{"formula": "NaLiRhO3", "sg": "C2/m, monoclinic", "xc": "r²SCAN", "mean atomic volume [A^3/atom]": 10.1}
{"formula": "TaNi2", "sg": "I4/mmm", "xc": "r²SCAN", "mean atomic volume [A^3/atom]": 12.9, "measured": "volume 13.11 Å³/atom (diffraction)"}
{"formula": "C16H13ClN2O3", "sg": "Cc, monoclinic", "xc": "r2SCAN+rVV10", "mean atomic volume [A^3/atom]": 9.7}
{"formula": "SrGdAl3O7", "sg": "Cmm2", "xc": "r²SCAN", "mean atomic volume [A^3/atom]": 13.1}
{"formula": "La3CoGe", "sg": "P2_1/m, monoclinic", "xc": "r²SCAN", "mean atomic volume [A^3/atom]": 27.0}
{"formula": "Rh3PtSn2", "sg": "Pmc2_1, orthorhombic", "xc": "r²SCAN", "mean atomic volume [A^3/atom]": 16.0}
{"formula": "TlFeVSe3", "sg": "P2_1/m, monoclinic", "xc": "r²SCAN", "mean atomic volume [A^3/atom]": 23.5}
{"formula": "InSn2Bi", "sg": "I-42d", "xc": "r2SCAN+rVV10", "mean atomic volume [A^3/atom]": 36.9}